DFT results

DFT-r2SCAN run on Ir3V(100) surface (I4/mmm, tetragonal), 9.5 Å film finished: work function = 5.01 eV
DFT (LDA) run on BiSeI(010) surface (Pnma, orthorhombic), 8.4 Å film finished: electron affinity = 4.14 eV [experimental value: BiSeI (Pnma): electron affinity 4.1 eV (film, UPS ionisation energy minus the measured optical gap)]
PET-OMat-S (machine-learned potential) run on α′-InAg3(111) surface, 9.6 Å film finished: surface energy = 0.58 J/m²
DFT-PBEsol run on Ni2CoFe2 (I4mm, tetragonal), Al-for-Fe substitution (next to 8 Fe and 4 Ni), 10% Al finished: largest spin moment on one atom = 2.358 μB
HSE06@PBE run on Cs2O (R-3m) finished: theoretical band gap = 1.79 eV [experimental value: band gap 2.0 eV]
SCAN run on B33 ZrNi (Cmcm), (001) surface, 10.2 Å film finished: density of states within about 0.2 eV of the Fermi level = 0.772 states/eV per atom
revPBE+D3(BJ) run on wurtzite CdTe(11-20) surface, 7.0 Å film finished: ionization potential = 5.07 eV [experimental value: CdTe (F-43m): ionisation energy 5.7 eV]
DFT-PBEsol run on orthorhombic NiGe (Pnma) finished: formation energy = -0.38 eV per atom
DFT-PBEsol run on wurtzite CdS(10-10) surface, 14.3 Å film finished: electron affinity = 4.60 eV [experimental value: CdS (P63mc): electron affinity 4.8 eV (single crystal, photoemission)]
DFT-PBEsol run on AlInO3(10-10) surface (P63/mmc, hexagonal), 8.5 Å film finished: theoretical band gap = 1.41 eV
revPBE+D3(BJ) run on As2Se3 (C2/m), sheet, 2 layers finished: ionization potential = 5.02 eV
PBE+D3(BJ) run on Ga4TeSe2S (P3m1), Ge substituting for Ga (site 1 of 4), 1 in 16 finished: lattice constant a = 3.833 Å, lattice constant c = 15.88 Å, mean distance from the doped site to its 4 nearest neighbours = 2.551 Å, change in volume per atom = 0.634 %